Simulation summary

GGA-PBEsol run on SrMg2 Laves phase finished: density of states within about 0.4 eV of the Fermi energy = 0.738 states/eV per atom
HSE06 run on BiSbSe3, isolated sheet, under an in-plane biaxial strain of -1% (remark: doubtful) finished: CBM depth below vacuum = 4.61 eV
PBE+D3(BJ) run on wurtzite InAs (P63mc) (remark: without LO-TO splitting) finished: highest optical phonon frequency at Γ = 219 cm⁻¹; vs measured: InAs (P63mc): highest zone-centre phonon 217.2 cm⁻¹ (nanostructure, 78 K, Raman scattering)
GGA-PBE run on ordered Sc0.8Al0.1In0.1N (R-3m), at 3 GPa finished: average volume per atom = 11.2 Å^3/atom
TPSS run on PdNiGeSi (Pmn21), (001) plane strained biaxially by +3% finished: average volume per atom = 14.5 Å^3/atom
r²SCAN run on Rh3Si2 (P-3m1), (0001) plane strained biaxially by -2% finished: a-axis lattice constant = 3.888 angstrom, cell parameter along the c axis = 5.203 angstrom, mass per unit volume = 8.894 g/cm³, average nearest-neighbor distance ⟨d_NN⟩ = 2.368 angstrom, shortest Si nearest-neighbour distance = 2.339 angstrom, maximum first-shell Si–neighbour separation r_max = 2.782 angstrom
GGA-PBEsol run on cadmium metastannate (CdSnO3) (R32) finished: elastic stiffness constant C33 = 203.8 GPa, elastic stiffness constant C44 = 48.77 GPa, Poisson's ratio (Hill) = 0.356, aggregate compressional wave velocity V_P = 5.505 km/s, transverse acoustic velocity v_T in polycrystalline form = 2.605 km/s, Debye temperature Θ_D from the average sound velocity = 372.3 K; vs measured: CdSnO3 (perovskite structure, Pnma): longitudinal speed of sound 6.33 km/s (polycrystal), transverse speed of sound 3.38 km/s (polycrystal)
GGA-PBE run on CsRbHfI6 (F-43m) (remark: without LO-TO splitting) finished: highest optical phonon frequency at Γ = 147 cm⁻¹